WC predicts that Au3GaSn (space group P21/m, no. 11) has a density of electronic states g(E) within roughly 0.2 eV on either side of the Fermi level of 0.339 states/eV per atom.

PET-OMat-S (machine-learned potential) predicts that HfVAu4 (space group P4/mmm) has a V/N of 17.8 Å³ per atom.

HSE06 gives a neutral vacant Sr site in Sr2CuO2Cl2 (space group I4/mmm, no. 139) (35-atom supercell) a density of electronic states g(E) within roughly 0.4 eV on either side of the Fermi level of 0.123 states/eV per atom.

rMS-RPBEl gives a neutral In vacancy in Mg4Pd3In (space group P4/mmm) (32-atom cell) a density of electronic states g(E) within roughly 0.4 eV on either side of the Fermi level of 0.340 states/eV per atom.

r2SCAN gives InGa3N2Sb2 (space group C2, no. 5) a density of electronic states g(E) within roughly 0.4 eV on either side of the Fermi level of 0.144 states/eV per atom.

PET-OMAD-S (machine-learned potential) predicts that a (001)-oriented surface of Au2CuSn4 (space group C2/m, no. 12) (11.7 Å thick) has a specific surface energy of 0.53 J/m².

r2SCAN gives a (0001)-oriented surface of RbMo3Se3 (space group P63/m, no. 176) (4.5 Å thick) a valence band maximum below the vacuum level of 4.41 eV.

PBEsol predicts that Zr2Co3Al (space group P63/mmc, no. 194) has a V/N of 13.9 Å³ per atom.

r2SCAN predicts that the (100) surface of Pt5Sn (space group C2/m) (4.2 Å film) has an average nearest-neighbour interatomic distance of 2.676 angstrom, a height difference between the highest and lowest nuclei in the film of 2.616 angstrom and a minimum interatomic distance of 2.616 angstrom.

r2SCAN gives a (100)-oriented surface of YB (space group Cmcm, no. 63) (8.8 Å thick) a density of electronic states g(E) within roughly 0.2 eV on either side of the Fermi level of 0.631 states/eV per atom.

r2SCAN predicts that a neutral Ga-on-Te antisite (site 6 of 6) in a sheet of InGa2Te3 (36-atom supercell) (remark: doubtful) has a valence band maximum below the vacuum level of 4.95 eV.

r2SCAN predicts that Ba substituting for La in a sheet of LaFI2 (1 in 9) has a substitution energy E_sub of 2.30 eV.

r2SCAN gives a Pb-for-In substitution in La2ScInO6 (space group P21/c, no. 14) (1 out of 4) a substitution energy E_sub of 3.27 eV.

MS-B86bl gives MgCd2Hg2Te5 (space group Imm2) (remark: doubtful: it includes the strain energy of another functional's geometry) a ΔH_f of -0.45 eV atom⁻¹.

HSEsol predicts that Ni5PbAs (space group P4/mmm, no. 123) has a V/N of 12.7 Å³ per atom.

PBEsol predicts that Nb5W3 (space group Cmmm, no. 65) has a shear sound speed (polycrystalline) of 2.247 km/s and a Debye temperature (elastic) of 295.4 K.

HSE06 predicts that a (10-11)-oriented surface of CaBe2P2 (space group P-3m1, no. 164) (8.7 Å thick) has a specific surface energy of 0.50 J/m².

PBEsol+SOC predicts that a (100)-oriented surface of FePt4 (space group I4/m, no. 87) (6.1 Å thick) has a work function Φ of 5.18 eV.

rev-vdW-DF2 gives Br on a lattice site (site 2 of 2) in 4H-Ge (space group P63/mmc, no. 194) (1 out of 32) (remark: doubtful: it includes the strain energy of another functional's geometry) a substitution energy E_sub of 0.76 eV.

HSE06 gives ZnCd3Si4As8 (space group C2, no. 5) a V/N of 23.4 Å³ per atom.

PBEsol+D3 gives a (001)-oriented surface of K4InBr5 (space group I4/m, no. 87) (13.1 Å thick) a calculated E_gap of 3.49 eV.

HSE06 predicts that a Ti-for-Ta substitution in TaWMoP3 (space group R3, no. 146) (1 out of 4) has a substitution energy E_sub of -0.67 eV.

TPSS predicts that a (001)-oriented surface of α-CsReO4 (7.3 Å thick) has an electron affinity of 2.81 eV.

HLE17 gives Ti2Zn5Si (space group Pbam) a density of electronic states g(E) within roughly 0.4 eV on either side of the Fermi level of 0.442 states/eV per atom.

r2SCAN predicts that a neutral Te-on-Se antisite (site 2 of 3) in ordered Y2Se2.5Te0.5 (space group C2/m, no. 12) (30-atom supercell, elemental reference states) has a formation energy E_f of 0.82 eV.

PET-OMat-S (machine-learned potential) gives a Sn-for-Ga substitution (site 3 of 4) in InGa4P4As (space group Cm, no. 8) (1 out of 12) a substitution energy E_sub of 1.04 eV.

In experiments on SrHfO3 (Pnma), the band gap is 6.1 eV (film, spectroscopic ellipsometry). HSEsol gives SrHfO3 (space group Pnma, no. 62) a calculated max. energy gap near E_F of 5.764 eV and a calculated ε(lowest unoccupied) − ε(highest occupied) of 5.764 eV.

HSE06 predicts that a Bi-for-Hg substitution in AgHg2GaSe4 (space group I-42m, no. 121) (1 out of 8) (remark: doubtful: it includes the strain energy of another functional's geometry) has a substitution energy E_sub of 1.44 eV.

BLYP gives Zn substituting for Fe (site 6 of 7) in MnFe7Pt3Ni3 (space group P4mm) (14.3% Zn) a density of electronic states g(E) within roughly 0.4 eV on either side of the Fermi level of 0.934 states/eV per atom, a spin polarisation of the electronic states near the Fermi level of -34.83 %, a total spin moment per cell of 21.66 μB and a largest atomic spin magnetic moment of 2.899 μB.

r2SCAN gives a Cs-for-Rb substitution in RbKS (space group Pnma, no. 62) (1 out of 8) a lattice parameter along the a axis of 8.289 angstrom, a lattice parameter b of 5.024 angstrom, a lattice constant c of 9.453 angstrom, an average nearest-neighbor distance at the 11-coordinate dopant site of 3.718 angstrom and a volume change per atom of 0.949 %.

mBEEF predicts that an Au-for-Pd substitution (next to 3 Pb and 6 Yb) in YbPdPb (space group P-62m, no. 189) (5.56% Au-doped) has a density of electronic states g(E) within roughly 0.4 eV on either side of the Fermi level of 0.437 states/eV per atom.

HSE06 predicts that a (311)-oriented surface of L12 AuCu3 (4.5 Å thick) (remark: doubtful: it includes the strain energy of another functional's geometry) has a specific surface energy of 1.36 J/m².